Computed values

PbBi2S4 [Pnma] by BLYP (remark: it relaxed far from the starting structure) -> incompressibility 20 GPa [experiment: bulk modulus 43.9 GPa (galenobismutite, single crystal, single-crystal X-ray diffraction)]
green phase BaGd₂CuO₅ by r²SCAN0 -> spin moment of gadolinium 6.91 Bohr magnetons, spin moment of copper 0.75 Bohr magnetons
Heusler Pd₂HfAl [Fm3̄m, cubic] by DFT-PBE -> V/N 16.6 Å^3/atom
LuNiC₂ [Amm2, orthorhombic] by optB86b-vdW -> longitudinal wave velocity v_l 5.79 km s⁻¹, shear wave velocity 3.35 km s⁻¹, T_Debye 487 K [experiment: LuNiC2 (monoclinic CDW superstructure, Cm): Debye temperature 500 K (single crystal, calorimetric, low temperature specific heat)]
ScCu₂ [I4/mmm, tetragonal] by DFT-PBEsol -> formation energy per atom -0.25 eV atom⁻¹
natrotantite (Na₂Ta₄O₁₁) by DFT-HSE06 -> V/N 12.0 Å^3/atom [experiment: volume 11.92 Å³/atom (293 K, diffraction)]
CeVO4 [I41/amd] by HSEsol -> isotropic shear modulus 40.7 GPa, isotropic Young's modulus 110 GPa, isotropic Poisson's ratio 0.354, elastic constant C11 219 GPa, elastic constant C12 39.9 GPa, elastic constant C13 82.4 GPa
hexagonal LaBr₃ [P6₃/m, hexagonal], lattice parameters and atomic positions from r2SCAN+rVV10 by B3LYP -> calculated smallest direct band-gap energy E_g,dir 5.04 eV [experiment: optical gap 5.4 eV (10 K, synchrotron luminescence excitation spectra)]
calcite CaCO3 [R-3c] by B3LYP -> lattice parameter a 5.033 Å, unit-cell parameter c 17.256 Å [experiment: a = 4.987, c = 17.051 Å (diffraction)]
CsSmGeSe4 [P212121] by DFT-r2SCAN -> formation energy per atom -1.37 eV atom⁻¹
KInSe₂ [C2/c, monoclinic] by revPBE -> formation energy per atom -0.90 eV atom⁻¹
orthorhombic BaBr₂ [Pnma, orthorhombic] by BLYP -> lattice parameter a 8.546 Å, cell length b 5.233 Å, unit-cell parameter c 10.356 Å [experiment: a = 8.276, b = 4.956, c = 9.919 Å (diffraction, on the paper's own axes)]
B20 PtAl [P2₁3, cubic] by DFT-r2SCAN -> lattice parameter a 4.879 Å [experiment: a = 4.864 Å (cubic chiral B20 (FeSi type), 300 K, powder XRD)]
α-As₂Te₃ [C2/m, monoclinic] by vdW-DF3-opt2 -> V/N 28.5 Å^3/atom [experiment: volume 28.35 Å³/atom (300 K, diffraction)]
delafossite LaCuO₂ [R3̄m, rhombohedral] by r²SCAN0 -> ω_max(Γ) with LO-TO splitting 719 1/cm
CaTa₂O₆ [Pnma, orthorhombic] by DFT-r2SCAN (remark: of the electrons alone, at long wavelengths) -> birefringence Δn 0.178
cubic elpasolite Cs₂KMnF₆ by HSE06+D3 -> calculated smallest direct band-gap energy E_g,dir 3.69 eV
B1 YN by optB86b-vdW -> V/N 14.5 Å^3/atom [experiment: volume 14.65 Å³/atom (diffraction)]
B1 PbTe by PBE0 -> formation energy per atom -0.48 eV atom⁻¹ [experiment: formation enthalpy -73.2 kJ/mol (B1, 298 K)]
Zr₂Co [I4/mcm, tetragonal] by DFT-HSE06 -> formation energy per atom -0.14 eV atom⁻¹ [experiment: formation enthalpy -79.3 kJ/mol (by direct synthesis calorimetry)]
FePS₃ [C2/m, monoclinic], lattice parameters and atomic positions from r2SCAN+rVV10 by B3LYP -> calculated smallest direct band-gap energy E_g,dir 2.80 eV
Re2P [Pnma] by DFT-r2SCAN -> formation energy per atom -0.30 eV atom⁻¹
CrCl₂ [Pnnm, orthorhombic] by LAK (remark: in its own antiferromagnetic order) -> total magnetic moment per atom 0.00 μB per atom
β-FeB [Pnma] by revTPSS -> formation energy per atom -0.42 eV atom⁻¹ [experiment: formation enthalpy -71.1 kJ/mol (298 K)]